First-principles data

BAs in P63/mmc, (0001) biaxial strain, ε = -3% by r2SCAN+rVV10 => calculated VBM–CBM gap 0.00 eV [expt.: unstrained BAs (zincblende, F-43m): band gap = 1.83 eV (single crystal, UV-Vis transmission)]
cubic RhSi in P213 by hybrid DFT (HSE06) => calculated VBM–CBM gap 0.00 eV
HfTiSe4 in Pm by hybrid DFT (HSE06) => calculated VBM–CBM gap 1.18 eV
Pb2SbVO6 in Pmm2 by DFT (PBEsol) => calculated VBM–CBM gap 0.00 eV